First-principles data

When vacancy-ordered double perovskite cesium hexachloroplatinate is calculated with r²SCAN+SOC, the volume is 30.7 Å³ per atom. Measurements on it find a volume of 29.35 Å³/atom (diffraction). We ran DFT (PBE) on BaSrHfTiO₆ (No. 216) and found that its volume is 13.6 Å³ per atom. We ran DFT (PBEsol) on BaHfPt2Bi2 (R3m) and found that its volume is 27.0 Å³ per atom. We ran PET-OMat-S (machine-learned potential) on Ti₃Cr₂N₅ (No. 12) and found that its volume is 9.3 Å³ per atom.